Compound, Space group, Case, Theory, Remark, Result, lab value
Cr5Al2C3, R-3m, -, PBEsol, -, volume 10 Å^3/atom, -
Mg5ZnSTe5, P3m1, -, r²SCAN, -, volume 31 Å^3/atom, -
Mo3S3Se2Te, P3m1, -, LDA, doubtful: it includes the strain energy of another functional's geometry, enthalpy of formation -0.8 eV/atom, -
Mn4HgO5, I4/m, -, PBEsol, -, calculated band gap 0.0 eV, -
ZrNbW4Cr2N4, I4mm, +2.4% axial strain in the [001] direction, r²SCAN, -, unit-cell edge length a 4.291 Å; cell length c 15.55 Å; density 12.53 g cm⁻³; mean distance to the closest neighbouring atom 2.132 Å; min. Cr–1NN distance 1.966 Å; maximum distance from Cr to its first-shell neighbors 2.008 Å, -
Cd2Be2SeTe3, P3m1, -, LDA, -, hole effective mass (harmonic mean over directions) 0.245 m₀, -
Pt5LiAg2, I4/mmm, -, r²SCAN, -, enthalpy of formation -0.2 eV/atom, -
ScCu3O6, Cmmm, -1% uniaxial strain along [010], SevenNet-0 (machine-learned potential), -, ΔE vs. the undeformed cell 0.602 meV atom⁻¹; uniaxial stress (tension positive) -1.841 GPa, -
LaWO4, C2/c, -, r²SCAN, -, density 7.851 g cm⁻³; mean distance to the closest neighbouring atom 1.993 Å; unit-cell edge length a 6.995 Å; unit cell dimension b 11.62 Å; cell length c 5.122 Å; angle between the a and c axes of the conventional cell 128.2 deg, -
C4H5IN2O, P-1, -4.5% biaxial strain in the (010) plane, HISS+SOC, -, calculated direct band gap 5.338 eV, -
rhombohedral vanadium sesquioxide, -, -, optB88-vdW, -, calculated band gap 0.0 eV, V2O3 (C2/c): band gap = 0.6 eV (at an unstated temperature)
TiPt2Al5, I4/mmm, +1.2% axial strain in the [100] direction, r2SCAN+SOC, -, calculated band gap 0.0 eV, -
Ba2ZrSnO6, P4/mmm, -, SCAN, -, hole effective mass (harmonic mean over directions) 1.325 m₀; Voigt–Reuss–Hill shear modulus 105.2 GPa; aggregate Young's modulus Y (VRH) 260.7 GPa; C11 316.8 GPa; C12 90.37 GPa, -
SrPb5Te6, C2/m, -1.5% biaxial strain in the (001) plane, HSE06, -, unit-cell edge length a 7.906 Å; unit cell dimension b 13.70 Å; cell length c 8.124 Å; density 7.540 g cm⁻³; mean distance to the closest neighbouring atom 3.241 Å; min. Sr–1NN distance 3.291 Å, -
Ru2Co5Ni3, P3m1, -, r²SCAN, -, enthalpy of formation 0.1 eV/atom, -
SnGe4SiN8, Pm, sheared by +3.6% between the [100] and [010] axes, r²SCAN, -, mean distance to the closest neighbouring atom 1.817 Å; min. Sn–1NN distance 1.946 Å; maximum distance from Sn to its first-shell neighbors 2.012 Å, -
Ti6CrOsRu4, Immm, -, PBEsol, -, "near-Fermi-level density of states (DOS, window half-width ≈ 0.4 eV) 0.614 states/eV per atom; spin polarization around the Fermi energy -8.26 %; largest local magnetic moment (spin contribution) 0.288 Bohr magnetons", -
Pt5Ag4, I4/mmm, -, PBEsol, -, calculated band gap 0.0 eV, -
HfZr, P-6m2, -, WC, -, "near-Fermi-level density of states (DOS, window half-width ≈ 0.2 eV) 0.983 states/eV per atom; average vF 3.002 10⁵ m/s", -
LaCuZn2Si, Imm2, -, PET-OMAD-S (machine-learned potential), -, wavenumber of the lowest-lying optical phonon at the Brillouin zone centre (negative if imaginary) 80.40 cm^-1, -
Ca4MgIn3, R-3m, -, LDA, -, "near-Fermi-level density of states (DOS, window half-width ≈ 0.2 eV) 0.483 states/eV per atom", -
WO3 (tungsten trioxide), P-42_1m, -2.4% axial strain in the [001] direction, LAK, doubtful: the cell's symmetry or starting geometry may have kept it from a lower structure, hole effective mass (harmonic mean over directions) 1.673 m₀, -
PuGe3, Pm-3m, -, SCAN+rVV10, not the ground state, magnetization M 1.3 μ_B/atom, -
hexagonal Ni3Sn, -, -, r²SCAN, -, unit-cell edge length a 5.249 Å; cell length c 4.212 Å; density 9.739 g cm⁻³; mean distance to the closest neighbouring atom 2.540 Å, "a = 5.286, c = 4.242 Å (Mg3Cd type (D0_19), low-temperature form)"